Calculated properties

Within PBE0@PBE, Bi2O3 (space group P-3m1) (at 4.5 GPa) is found to have a computed bandgap of 2.67 eV. When Bi2O3 (monoclinic alpha (JCPDS 71-2274), P21/c) at ambient pressure is measured, the band gap is 2.79 eV (powder, UV-vis diffuse reflectance). Within TPSS, HfTaAlC (space group P-3m1) (P-3m1 order with 17% unlike pairs) is found to have an electronic density of states near the Fermi level (within about 0.4 eV) of 0.309 states/eV per atom. Within MACE-MPA-0 (machine-learned potential), ZrNb2CN2 (space group P-3m1) (remark: without LO-TO splitting) is found to have a maximum zone-center phonon frequency (no LO-TO splitting) of 493 cm⁻¹. Within SevenNet-l3i5 (machine-learned potential), MnCoPtNi (space group Pmmm) is found to have a wavenumber of the lowest-lying optical phonon at the Brillouin zone centre (negative if imaginary) of 64.53 cm⁻¹. Within PBE, Sn3Bi2 (space group Pn-3m) (on the lattice of Hg3Bi2) (remark: doubtful) is found to have an electronic density of states near the Fermi level (within about 0.2 eV) of 0.321 states/eV per atom. Ta2ZnSi (space group Pmmm) was studied in PBE, where its wavenumber of the lowest-lying optical phonon at the Brillouin zone centre (negative if imaginary) equals -45.68 cm⁻¹. ZnAl2 (space group I4/mmm) (at 4 GPa) was studied in PET-OMat-S (machine-learned potential), where its volume per atom equals 15.3 A^3/atom. Within PBE0, In2AlAsSb2 (space group P3m1) (at 2 GPa) is found to have a computed bandgap of 0.84 eV. Pb2HfTiO6 (space group Amm2) was studied in r2SCAN, where its computed minimum direct band gap equals 2.607 eV. AuCl (space group P42/ncm) was studied in r²SCAN+D3(BJ), where its volume per atom equals 24.4 A^3/atom. Within LAK, ordered NbSe1.5Te0.5 (space group P3m1) (at 4 GPa) is found to have a computed bandgap of 0.00 eV. Within PBE, Sr2CaO3 (space group P-3m1) (+1.2% biaxial strain in the (0001) plane) is found to have a perpendicular strain ε⊥ along the (0001) normal of -0.710 %. Pb4SnSeTe4 (space group Imm2) (+1.2% uniaxial strain along [001]) was studied in GFN1-xTB (tight binding), where its strain energy equals 0.682 meV per atom and its uniaxial stress σ (positive in tension) equals 0.650 GPa. Within GFN1-xTB (tight binding), ordered W0.75Mo0.25S2 (space group P-6m2) (at 2 GPa) is found to have a computed bandgap of 0.96 eV. When W0.75Mo0.25S2 (alloy, P63/mmc) is measured, the band gap is 2.27 eV (1 layer, 300 K, scanning tunnelling spectroscopy). Cd4Pb2S3Se3 (space group P3m1) was studied in PBEsol, where its directional harmonic mean hole mass ⟨1/mh*⟩⁻¹ equals 0.798 m₀. ZrTi3O8 (space group P2/m) (-3% biaxial strain in the (010) plane, other dimensions held) was studied in PBEsol, where its computed minimum direct band gap equals 2.192 eV. Within PET-MAD-S 1.6 (machine-learned potential), Hf3SiO8 (space group Pmm2) is found to have a volume per atom of 10.8 A^3/atom. Within EAM (force field), hcp Ni is found to have an incompressibility of 158 GPa. When Ni (phase not stated) is measured, the bulk modulus is 186 GPa (measurement temperature between 1 and 300 K). Within PBEsol, Co5Pt2Cu (space group P3m1) (+0.5% biaxial strain in the (0001) plane) is found to have an a of 2.609 Å, a c of 16.38 Å, a mass per unit volume of 12.87 g/cm³, an avg. NN distance rNN of 2.493 Å, a shortest bond length from Co to its first coordination sphere of 2.396 Å and a largest Co–ligand distance in the first coordination shell of 2.636 Å. CuGaSSe (space group Aem2) was studied in PBE+D3(BJ), where its computed bandgap equals 0.00 eV. Experimentally, CuGaSSe (I-42d) has a band gap of 2.08 eV (experimental value quoted from Samanta). TiCoAl2 (space group R-3m) was studied in PBE, where its a equals 2.798 Å, its c equals 25.76 Å, its mass per unit volume equals 4.584 g/cm³ and its avg. NN distance rNN equals 2.570 Å. Within GW (G₀W₀@PBEsol), ordered Ga0.5Al0.5As (space group P3m1) (+3.6% biaxial strain in the (0001) plane) is found to have a computed minimum direct band gap of 0.975 eV. Within PBE, BaWO4 (space group I41/a) (at 6 GPa) is found to have an electron effective mass m* of 1.68 m₀. Pt3NiGe2Si2 (space group Pm) was studied in revTPSS (remark: doubtful: it includes the strain energy of another functional's geometry), where its E_form equals -0.57 eV/atom.